Task: estimate the hybrid DFT (HSE06) result for BaPb3S4 (Cmmm).
Answer: calculated band-gap energy 1.36 eV

Task: estimate the hybrid DFT (HSE06) result for triclinic K4PdP2S8 (P-1).
Answer: calculated band-gap energy 2.82 eV

Task: estimate the hybrid DFT (HSE06) result for monoclinic Ca2GaIrO6 (P21/c).
Answer: calculated band-gap energy 1.45 eV

Task: estimate the hybrid DFT (HSE06) result for monoclinic K2UZr2Te6 (C2/m).
Answer: calculated band-gap energy 0.00 eV

Q: What does hybrid DFT (HSE06) give for monoclinic CsCuAs (C2/m)?
A: The calculated band-gap energy is 0.00 eV.

Q: What does hybrid DFT (HSE06) give for orthorhombic K3Sb(NO3)3F3 (Cmc21)?
A: The calculated band-gap energy is 5.29 eV.

Task: estimate the hybrid DFT (HSE06) result for trigonal KNaWCl6 (P-31c).
Answer: calculated band-gap energy 1.33 eV

Task: estimate the r2SCAN+rVV10 result for trigonal Cs3Ag2PuBr9 (P-3m1).
Answer: calculated band-gap energy 0.00 eV

Task: estimate the DFT (r2SCAN) result for orthorhombic Mg2Pd5Zn (Pbam).
Answer: calculated band-gap energy 0.00 eV

Task: estimate the DFT (r2SCAN) result for tetragonal CaIrAl6 (P4/mmm).
Answer: calculated band-gap energy 0.00 eV

Q: What does hybrid DFT (HSE06) give for C12H9MnO3S (P21/m)?
A: The calculated band-gap energy is 2.68 eV.

Q: What does DFT (r2SCAN) give for tetragonal Ba3Dy2O5Cl2 (I4/mmm) (remark: 4f levels left out)?
A: The calculated band-gap energy is 4.10 eV.

Task: estimate the hybrid DFT (HSE06) result for orthorhombic BaAgPuSe3 (Cmcm).
Answer: calculated band-gap energy 1.48 eV

Task: estimate the hybrid DFT (HSE06) result for Mn(HF2)2 (Fddd).
Answer: calculated band-gap energy 6.54 eV

Task: estimate the DFT (r2SCAN) result for tetragonal Zr2MnAu (P4/mmm).
Answer: calculated band-gap energy 0.00 eV

Task: estimate the hybrid DFT (HSE06) result for orthorhombic Sc2GeS4 (Pnma).
Answer: calculated band-gap energy 1.88 eV

Q: What does DFT (r2SCAN) give for cubic ScHfFe4 (F-43m)?
A: The calculated band-gap energy is 0.00 eV.

Q: What does hybrid DFT (HSE06) give for tetragonal MgMoO4 (I41/amd)?
A: The calculated band-gap energy is 5.18 eV.
As measured, MgMoO4 (C2/m) has a band gap of 4.97 eV (single crystal, optical absorption edge).

Q: What does hybrid DFT (HSE06) give for hexagonal HfAuAl (P-6m2)?
A: The calculated band-gap energy is 0.00 eV.

Task: estimate the r2SCAN+rVV10 result for α-Ce(SO4)2·4H2O.
Answer: calculated band-gap energy 1.46 eV

Task: estimate the hybrid DFT (HSE06) result for rhombohedral Cu2MnCr3Se8 (R-3m).
Answer: calculated band-gap energy 0.00 eV

Q: What does hybrid DFT (HSE06) give for monoclinic KCdCoCl5 (C2/c)?
A: The calculated band-gap energy is 4.54 eV.

Task: estimate the r2SCAN+U result for CaMnO2 (P4/mmm).
Answer: calculated band-gap energy 2.93 eV

Task: estimate the hybrid DFT (HSE06) result for tetragonal K2ZnP2O7 (P42/mnm).
Answer: calculated band-gap energy 6.26 eV